DFT results

Cd2Zn3S4Se [I-4m2] / PBEsol / bulk modulus B0: 69 GPa
MgZn3S2Te2 [R3m] / PET-OMAD-S (machine-learned potential) / bulk modulus B0: 55 GPa
trigonal RbAgZrF₆ [P312] / PBEsol / bulk modulus B0: 21 GPa
trigonal In₂GaN₂As [P3m1] / PET-OMat-S (machine-learned potential) / bulk modulus B0: 84 GPa
tetragonal GaP [P4₂/mnm] / PET-OMAD-S (machine-learned potential) / bulk modulus B0: 74 GPa; vs measured: GaP (zincblende, F-43m): bulk modulus = 87.4 GPa (EXAFS)
orthorhombic Ta₅Mo [Cmmm] / EAM (force field) / bulk modulus B0: 202 GPa
Zn2SO [Pm] / MACE-MPA-0 (machine-learned potential) / bulk modulus B0: 86 GPa
monoclinic SnMoTe₄ [Cm] / LDA / bulk modulus B0: 45 GPa
Ga4As2BiP [I-4] / PBEsol / bulk modulus B0: 63 GPa
tetragonal Al₄PAs₃ [I4̄2m] / LDA / bulk modulus B0: 79 GPa
AgCu3 [Pmmm] / PBEsol / bulk modulus B0: 149 GPa
orthorhombic HfTi₂WN₄ [Pmm2] / PBEsol / bulk modulus B0: 317 GPa
rhombohedral Ge₈SSe₃Te₄ [R3̄m] / PBEsol / bulk modulus B0: 61 GPa
tetragonal K₅LiO₂Po [P4/mmm] / PBEsol / bulk modulus B0: 21 GPa
triclinic YCuTe₂O₈ [P1̄] / PBEsol / bulk modulus B0: 80 GPa
trigonal ZrW₂O₈ [P3̄m1] / PET-OMat-S+D3(BJ) (machine-learned potential) (remark: doubtful: the cell is unstable against strain in DFT) / bulk modulus B0: 38 GPa; vs measured: ZrW2O8 (alpha, cubic, P213): bulk modulus = 75.5 GPa (single crystal, 300 K, pulse-echo ultrasound)